DFT results

HSEsol gives a 2D sheet of AlPSe2Te2 a calculated bandgap of 0.00 eV.
TPSS predicts that tetragonal TiRuO4 (P-421m) ((100)-plane biaxial strain: -1%) has a density of states within about 0.4 eV of the Fermi energy of 0.492 states/eV per atom.
r2SCAN gives TlBiS2 (R-3m) (-3.6% uniaxial strain along [11-20]) (remark: without LO-TO splitting) an ω_max(Γ) of 250 cm^-1.
rev-vdW-DF2 gives trigonal Sn3SSe5 (P3m1) a calculated min. direct gap of 0.721 eV. When Sn3SSe5 (alloy, P-3m1) is measured, the optical gap is 1.41 eV (300 K, piezoreflectance).